Computed values

We ran BLYP on Ta₂PtAl₃ [P3m1] and found that its theoretical energy band gap is 0.00 eV.
We ran SevenNet-l3i5 (machine-learned potential) on WV2C2 [R-3m] and found that its heat of formation is -0.14 eV/atom.
We ran r2SCAN+D4 on Rb₂TeSOF₄ [Cm] and found that its ω_max(Γ) of the simulation cell is 814.0 cm⁻¹ and its Rb₂TeO₂F₄–Rb₂TeS₂F₄ mixing energy (C2/m endmembers as reference) is 16.27 meV atom⁻¹.
We ran r2SCAN on fcc Cu (uniaxially strained by +2% along [001]) and found that its basal-plane ρλ is 6.604 10⁻¹⁶ Ω m², its ρλ along the c-axis is 6.535 10⁻¹⁶ Ω m², its elastic strain energy is 0.894 meV atom⁻¹ and its σ (uniaxial, tension positive) is 1.573 GPa.
We ran r2SCAN+SOC on Cu₂In [I4/mmm] and found that its heat of formation is 0.03 eV/atom. Measurements on Cu2In (η, P63/mmc) find a formation enthalpy of -24 kJ/mol, or -0.0829 eV/atom.
We ran rev-vdW-DF2+SOC on Ba₂OsBiO₆ [R3̄] (remark: not the ground state) and found that its max. atomic spin moment ms is 1.723 μB and its magnitude of the largest atomic orbital magnetic moment is 0.151 μB.
We ran MS1 on α-SnS (-1.5% (001) biaxial strain) (remark: doubtful: the cell may not be fully relaxed) and found that its V/N is 25.3 Å³/atom. Experimentally, unstrained SnS (Pnma) has a volume of 24.31 Å³/atom (diffraction).
We ran r2SCAN+D3(BJ)-ATM on Sr₂ZnO₂I₂ [C2/m] (remark: without LO-TO splitting) and found that its top zone-centre optical mode is 660 cm⁻¹.
We ran HISS on Sc2Se3 [Pnma] and found that its CBM effective mass is 0.36 m₀.
When InB3P4 [Cm] is calculated with PBEsol, the heat of formation is -0.07 eV/atom.
When MoPd₃ [Pmm2] is calculated with HSE06, the theoretical energy band gap is 0.00 eV.
We ran HISS on SnSiGe₃O₉ [C2] (remark: doubtful) and found that its direction-averaged hole mass mh (harmonic mean) is 2.683 m₀.
We ran PBEsol on Na2AuCuSe2 [C2/m] and found that its direction-averaged hole mass mh (harmonic mean) is 0.775 m₀.
We ran PET-OMat-S (machine-learned potential) on HfRuNiSi₂ [I4̄m2] (remark: without LO-TO splitting) and found that its top zone-centre optical mode is 515 cm⁻¹.
When LaBiSc2O6 [R3] is calculated with r2SCAN+D3(BJ)-ATM, the direction-averaged hole mass mh (harmonic mean) is 5.711 m₀.
When CdZn₄Se₅ [R3m] is calculated with HISS, the theoretical energy band gap is 2.37 eV. In the lab, Cd0.2Zn0.8Se (alloy, zincblende, F-43m) shows a band gap of 2.37 eV (film, 300 K, spectroscopic ellipsometry).